First-principles data

compound  symmetry  expt.  functional  ΔHf [eV atom⁻¹]
rhombohedral YbYAl6(BO3)8  R32  -  DFT (r2SCAN)  -3.05
monoclinic TiMnAu6  C2/m  -  DFT (r2SCAN)  -0.27
C6H6NO6P  P21  -  r2SCAN+rVV10  -0.64
rhombohedral Na3VO3Se  R3c  -  DFT (r2SCAN)  -2.07
rhombohedral AcCu2Al  R-3m  -  DFT (r2SCAN)  -0.32
monoclinic Ba3Sr2LaTe6  C2/m  -  r2SCAN+rVV10  -2.02
hexagonal Sc5Ga3  P63/mcm  formation enthalpy -475 kJ/mol (give or take 0.021, by high-temperature direct synthesis calorimetry)  DFT (r2SCAN)  -0.59
monoclinic La3Pt4Zn7  C2/m  -  DFT (r2SCAN)  -0.78